First-principles data

[GGA-PBEsol] kesterite CZTS, indium substituting for tin (In_Sn), 1 in 4: unit-cell parameter a = 5.367 Å, unit-cell parameter c = 10.82 Å, average distance from the impurity site to the 4 nearest atoms = 2.463 Å, relative change in mean atomic volume = -0.113 %
[GGA-PBEsol] ordered In0.8Ga0.2Sb (Imm2): unit-cell parameter a = 4.566 Å, b-axis length = 22.77 Å, unit-cell parameter c = 6.421 Å, crystallographic density Dx = 5.659 g/cm^3, mean nearest-neighbour distance = 2.755 Å, mean nearest-neighbour (NN) distance of antimony for a coordination number of 4 = 2.790 Å
[r²SCAN] ordered Ge0.5Si0.5O2 (Cmmm): unit-cell parameter a = 6.045 Å, b-axis length = 6.111 Å, unit-cell parameter c = 2.770 Å
[PBE+D3(BJ)] 3R-tungsten disulfide, antimony substituting for sulfur (Sb_S) (site 1 of 2), 4.17% Sb: unit-cell parameter a = 3.175 Å, unit-cell parameter c = 18.09 Å, average distance from the impurity site to the 3 nearest atoms = 2.727 Å, relative change in mean atomic volume = 0.942 %
[GGA-PBEsol] Ni3Fe (Cmmm), Cu substituting for Ni (next to 2 Fe and 10 Ni), 4.17% Cu: unit-cell parameter a = 4.929 Å, b-axis length = 6.995 Å, unit-cell parameter c = 2.468 Å, average distance from the impurity site to the 12 nearest atoms = 2.483 Å, relative change in mean atomic volume = 0.378 %
[PBE+D3(BJ)] TiMoS2Te2 (P3m1): unit-cell parameter a = 3.394 Å, unit-cell parameter c = 12.76 Å
[r²SCAN] Hf2CN (R-3m): unit-cell parameter a = 3.234 Å, unit-cell parameter c = 15.87 Å
[GGA-PBE] AgBaF3 (Pm-3m): unit-cell parameter a = 4.572 Å, crystallographic density Dx = 5.250 g/cm^3, mean nearest-neighbour distance = 2.475 Å, mean nearest-neighbour (NN) distance of silver for a coordination number of 6 = 2.286 Å
[GGA-PBE] ordered PbS0.5Se0.5 (Pm), arsenic substituting for selenium (As_Se), 25% As: unit-cell parameter a = 4.313 Å, b-axis length = 4.302 Å, unit-cell parameter c = 6.074 Å, average distance from the impurity site to the 6 nearest atoms = 2.998 Å, relative change in mean atomic volume = -2.178 %
[GGA-PBEsol] B3Al4NAs6 (Cm), indium substituting for boron (In_B) (site 1 of 3), 1 in 9: unit-cell parameter a = 6.323 Å, b-axis length = 3.650 Å, unit-cell parameter c = 21.50 Å, average distance from the impurity site to the 4 nearest atoms = 2.579 Å, relative change in mean atomic volume = 3.569 %
[LDA] Ti2CN (R-3m): unit-cell parameter a = 2.983 Å, unit-cell parameter c = 14.64 Å
[GGA-PBEsol] TaNbW2Mo2 (Amm2): unit-cell parameter a = 3.178 Å, b-axis length = 4.519 Å, unit-cell parameter c = 13.46 Å, crystallographic density Dx = 14.32 g/cm^3, mean nearest-neighbour distance = 2.716 Å, shortest interatomic distance = 2.694 Å
[GGA-PBE] tantalum disilicide (TaSi2) (Fddd): unit-cell parameter a = 4.801 Å, b-axis length = 8.535 Å, unit-cell parameter c = 8.661 Å, crystallographic density Dx = 8.876 g/cm^3, mean nearest-neighbour distance = 2.548 Å, shortest interatomic distance = 2.514 Å [experiment: TaSi2 (P6222): density = 9.14 g/cm³ (given as specific gravity)]
[r²SCAN] Ti2HfCN2 (C2): unit-cell parameter a = 5.351 Å, b-axis length = 9.319 Å, unit-cell parameter c = 3.103 Å, crystallographic density Dx = 8.278 g/cm^3, mean nearest-neighbour distance = 2.147 Å, mean nearest-neighbour (NN) distance of hafnium for a coordination number of 6 = 2.216 Å
[LDA] tetragonal germanium dioxide, boron substituting for germanium (B_Ge), 1 in 8: unit-cell parameter a = 4.421 Å, unit-cell parameter c = 2.816 Å, average distance from the impurity site to the 6 nearest atoms = 1.962 Å, relative change in mean atomic volume = -0.098 %
[GGA-PBE] filled skutterudite SrFe4Sb12, ruthenium substituting for iron (Ru_Fe), 12.5% Ru: unit-cell parameter a = 9.244 Å, average distance from the impurity site to the 6 nearest atoms = 2.633 Å, relative change in mean atomic volume = 0.864 %
[r²SCAN] AlSb (F-43m), P substituting for Sb, 1 in 16: unit-cell parameter a = 6.136 Å, average distance from the impurity site to the 4 nearest atoms = 2.435 Å, relative change in mean atomic volume = -2.261 %
[GGA-PBEsol] B2 ScAl (Pm-3m), zirconium substituting for scandium (Zr_Sc), 1 in 16: unit-cell parameter a = 3.346 Å, average distance from the impurity site to the 8 nearest atoms = 2.908 Å, relative change in mean atomic volume = -0.004 %
[GGA-PBEsol] In2AlP3 (I-4m2), gallium substituting for indium (Ga_In), 1 in 10: unit-cell parameter a = 4.037 Å, unit-cell parameter c = 17.11 Å, average distance from the impurity site to the 4 nearest atoms = 2.374 Å, relative change in mean atomic volume = -1.524 %
[GGA-PBE] trigonal lithium niobate: unit-cell parameter a = 5.186 Å, unit-cell parameter c = 14.00 Å, crystallographic density Dx = 4.517 g/cm^3, mean nearest-neighbour distance = 1.924 Å, mean nearest-neighbour (NN) distance of lithium for a coordination number of 6 = 2.173 Å [experiment: a = 5.148, c = 13.863 Å (297 K), density = 4.628 g/cm³ (ilmenite, single crystal)]
[GGA-PBE] vanadium dioxide(R): unit-cell parameter a = 4.580 Å, unit-cell parameter c = 2.839 Å, crystallographic density Dx = 4.626 g/cm^3, mean nearest-neighbour distance = 1.921 Å, shortest interatomic distance = 1.921 Å [experiment: a = 4.55 Å (C4 (rutile) type), density = 4.65 g/cm³ (tetragonal, theoretical density)]
[GGA-PBEsol] ordered Mg0.75Zn0.25O (Cmmm), under -1% of biaxial strain in the (001) plane ({110} on the underlying cubic axes): unit-cell parameter a = 5.911 Å, b-axis length = 8.366 Å, unit-cell parameter c = 3.009 Å
[GGA-PBE] rock-salt ScN (Fm-3m), Zr substituting for Sc, 1 in 16: unit-cell parameter a = 4.515 Å, average distance from the impurity site to the 6 nearest atoms = 2.241 Å, relative change in mean atomic volume = 0.275 %
[r2SCAN+D3(BJ)] WMoTe2SSe (P1), tin substituting for molybdenum (Sn_Mo) (site 2 of 2), 1 in 4: unit-cell parameter a = 3.398 Å, b-axis length = 5.901 Å, unit-cell parameter c = 14.28 Å, average distance from the impurity site to the 6 nearest atoms = 2.789 Å, relative change in mean atomic volume = 2.532 %
[GGA-PBE] PdNiGeSi (Pmc21): unit-cell parameter a = 3.469 Å, b-axis length = 6.062 Å, unit-cell parameter c = 5.480 Å, crystallographic density Dx = 7.662 g/cm^3, mean nearest-neighbour distance = 2.374 Å, shortest interatomic distance = 2.355 Å
[GGA-PBE] AlB2P3 (P3m1): unit-cell parameter a = 3.415 Å, unit-cell parameter c = 8.643 Å
[GGA-PBEsol] t-sodium thiophosphate: unit-cell parameter a = 6.887 Å, unit-cell parameter c = 7.018 Å, crystallographic density Dx = 2.277 g/cm^3, mean nearest-neighbour distance = 2.347 Å, mean nearest-neighbour (NN) distance of phosphorus for a coordination number of 4 = 2.060 Å [experiment: a = 6.952, c = 7.076 Å (tetragonal, diffraction); Na3PS4 (cubic, I-43m): density = 2.2 g/cm³ (approximate value)]
[GGA-PBE] L11 NiCu (R-3m): unit-cell parameter a = 2.517 Å, unit-cell parameter c = 12.43 Å, crystallographic density Dx = 8.931 g/cm^3, mean nearest-neighbour distance = 2.517 Å, shortest interatomic distance = 2.517 Å
[GGA-PBE] KLiTa2O6 (R3): unit-cell parameter a = 5.634 Å, unit-cell parameter c = 14.09 Å
[r2SCAN+D3(BJ)] HfSnSe2Te2 (Pm): unit-cell parameter a = 6.616 Å, b-axis length = 3.831 Å, unit-cell parameter c = 6.976 Å
[GGA-PBEsol] Hf3WC4 (P4/mmm): unit-cell parameter a = 3.207 Å, unit-cell parameter c = 9.041 Å, crystallographic density Dx = 13.71 g/cm^3, mean nearest-neighbour distance = 2.223 Å, mean nearest-neighbour (NN) distance of tungsten for a coordination number of 6 = 2.240 Å
[GGA-PBEsol] Ge2SiC (P3m1), phosphorus substituting for silicon (P_Si), 1 in 9: unit-cell parameter a = 3.547 Å, unit-cell parameter c = 5.986 Å, average nearest-neighbor distance at the doped site = 1.861 Å, relative change in mean atomic volume = 0.022 %